* W3Ru3P2 (Pm): LDA average volume per atom 14.0 Å3/atom
* ordered Ta0.5Nb0.5P (Imm2), +3% isotropic strain within the (001) plane: rev-vdW-DF2 (remark: without LO-TO splitting) ω_max(Γ) 387 cm-1
* Cs2LiInI6 (P4/mmm): PW91 (remark: doubtful) DOS within ~0.2 eV of EF 0.127 states/eV per atom
* Co2Ni2Si7Ge (Fmm2): PET-OMat-S (machine-learned potential) average volume per atom 13.3 Å3/atom
* Mg3SSeTe (Imm2): r²SCAN calculated minimum direct band gap 2.602 eV
* Ba2FeAs2 (Ibam): GGA-PBE magnetization M 0.00 μB/atom
* ZnSnO3 (R32): GGA-PBE average volume per atom 11.9 Å3/atom
* W3TaS4Se4 (P-6m2), on the lattice of W3VS4Se4: PBE+D3(BJ) (remark: doubtful) DOS within ~0.4 eV of EF 0.213 states/eV per atom
* fluorite-type BaF2: HSE06@PBE calculated energy gap 8.89 eV; vs experimental value: band gap 10.59 eV (fluorite, low temperature)
* HfZr2SiO8 (P-4m2): mBJ mh* (harmonic average over directions) 1.570 m0
* La3Si2N3O4 (Immm): PET-OMAD-S (machine-learned potential) average volume per atom 11.9 Å3/atom
* LiRuZn2 (Fm-3m): PET-OMAD-S (machine-learned potential) average volume per atom 13.0 Å3/atom
* Ba2ZrSnO6 (P4/mmm): SevenNet-0 (machine-learned potential) (remark: without LO-TO splitting) ω_max(Γ) 669 cm-1
* Mg2Co3O5 (I-4m2): rigid-ion Morse (force field) (remark: without LO-TO splitting) ω_max(Γ) 661 cm-1
* L21 Cu2CoSn, under an applied pressure of 8 GPa: r²SCAN (remark: doubtful: the run may have ended in a false, metastable or unconverged electronic or spin state) average volume per atom 13.0 Å3/atom
* Ge2SiC (P-4m2): revPBE+D3(BJ) average volume per atom 16.2 Å3/atom
* SnGeSi2O8 (Pm), +1.5% biaxial strain in the (001) plane, other dimensions held: r²SCAN+D3(BJ)-ATM conduction-band effective mass 0.33 m0
* BaPbF4 (R-3m), at the lattice parameters of SrPbF4: GGA-PBE (remark: without LO-TO splitting) ω_max(Γ) 321 cm-1
* La2ScInO6 (P2_1/c): GGA-PBEsol mh* (harmonic average over directions) 1.154 m0
* SrCaAl2O6 (P4/mmm): GGA-PBEsol DOS within ~0.2 eV of EF 0.644 states/eV per atom
* IrCuAl (F-43m): GGA-PBE DOS within ~0.2 eV of EF 0.466 states/eV per atom, ⟨vF⟩ 4.828 10⁵ m/s, directionally averaged bare plasma frequency 4.553 eV, direction-averaged ρλ 14.02 10⁻¹⁶ Ω m²
* ordered Cd0.25Zn0.75O (Pm), +1% [010] uniaxial strain: MACE-MPA-0 (machine-learned potential) strain-induced change in total energy 0.393 meV per atom, σ_uniaxial (tensile > 0) 0.931 GPa
* tetragonal Sr3Ru2O7, -0.75% [110] uniaxial strain: SevenNet-l3i5 (machine-learned potential) average volume per atom 13.5 Å3/atom; vs experimental value: unstrained Sr3Ru2O7 (I4/mmm): volume 12.96 Å³/atom (diffraction)
* ordered Hf0.25Zr0.75Se2 (P1): GGA-PBE average volume per atom 24.0 Å3/atom